Simulation summary

TiAl$_4$C$_4$ (P-3m1, no. 164) by r²SCAN → atomic volume 11.1 Å³/atom
ScAsO$_3$ (Pnma, no. 62) by a symmetry test for piezoelectricity → maximum thickness-mode coupling k_t² for longitudinal bulk acoustic waves 0.0 %, maximum longitudinal piezoelectric strain coefficient 0.0 pC/N, abs(d$_{33}$) 0.0 pC/N, piezoelectric coefficient e$_{33}$ along the direction of its maximum 0.00 C/m², highest e$_{31}$,f of a substrate-clamped film 0.00 C/m², maximum piezoelectric voltage constant g$_{33}$ 0.0 mV m/N
K2AuBi (Cmcm), gap: HSE06 by the Bethe-Salpeter equation (on r2SCAN's bands) → BSE binding energy of the lowest singlet exciton 0.113 eV, offset above S$_1$ of the lowest singlet exciton that is not optically dark 0.000 meV
Nb$_2$VCo$_3$ (P6$_3$/mmc, no. 194) by r²SCAN → net magnetic moment μ 0.20 Bohr magnetons per atom
YCu$_4$Zn$_8$(310) surface (I4/mmm, no. 139) by r²SCAN → E$_{surf}$ 1.41 J/m²
TaNi$_4$Al$_3$ (P4/mmm, no. 123) by r2SCAN, for the best-conducting or the mean polarisation (remark: above a zero of ε1 at 1.49 eV that is too damped to count) → lowest plasmon excitation energy (polarization-averaged or polarized along the best-conducting direction) 18.37 eV
BaHfSi3O9 (P-6c2, no. 188) by r²SCAN → atomic volume 14.2 Å³/atom [observed: volume 14.20 Å³/atom (diffraction)]
Ag$_3$Ge (I4/mmm, no. 139) by r²SCAN → net magnetic moment μ 0.00 Bohr magnetons per atom
ordered MgGeSb$_{0.5}$P$_{1.5}$ (C2, no. 5) by r²SCAN → κ$_{ph}$,a (300 K, r2SCAN BTE) 11.66 W/mK, κ$_L$ along b at room temperature (r2SCAN, phonon BTE) 10.55 W/mK, phonon thermal conductivity along the c axis at room temperature from r2SCAN Boltzmann transport calculations 12.53 W/mK, phonon MFP at 50% of cumulative κ$_L$ at room temperature from the Boltzmann transport equation with r2SCAN 186.5 nm, isotropic average of the lattice thermal conductivity tensor at room temperature without isotopic disorder (phonon Boltzmann equation, r2SCAN meta-GGA) 11.90 W/mK, r2SCAN BTE 4ph share of heat-carrying phonon scattering at room temperature 6.6 %
PtAg$_7$ (Fm-3m, no. 225) by r²SCAN → K$_0$ 121 GPa
TiMo$_7$(001) surface (P4/mmm, no. 123) by r²SCAN → E$_{surf}$ 3.42 J/m²
Nb$_5$Si$_3$(10-11) surface (P6$_3$/mcm, no. 193) by r²SCAN → work function φ 3.88 eV